| compound | symmetry | system | observed | functional | remark | result |
|---|---|---|---|---|---|---|
| Y2Mn3NiSi4 | P-4m2 | - | - | SevenNet-l3i5 (machine-learned potential) | - | mean atomic volume 15.6 Å3/atom |
| Y2ZnAl | Fm-3m | - | - | r2SCAN+D3(BJ)-ATM+SOC | - | mean atomic volume 22.9 Å3/atom |
| Cu4Al | P-3m1 | - | - | PBEsol | - | formation enthalpy -0.02 eV per atom |
| Mn3Ga2Al2 | - | (100) film, about 8 Å thick (on the ordered crystal's own axes), with Tl for the outermost Al | - | vdW-DF-cx | - | electron work function 4.38 eV |
| Fe4PtNi3 | P4/mmm | Mn_Ni (site 1 of 3), 1 out of 12 | - | PBEsol | doubtful | substitutional energy 0.24 eV |
| CrPd2O6 | - | neutral Cr_Pd in a sheet, 27-atom host supercell | - | HSEsol | doubtful | IP 9.10 eV |
| HfSn2S2Te3Se | Cm | - | - | r2SCAN+D3(BJ) | doubtful: it includes the strain energy of another functional's geometry | formation enthalpy -0.65 eV per atom |
| LaScO3 | P-6m2 | - | LaScO3 (Pnma): volume 13.31 Å³/atom (diffraction) | MACE-MPA-0 (machine-learned potential) | - | mean atomic volume 18.9 Å3/atom |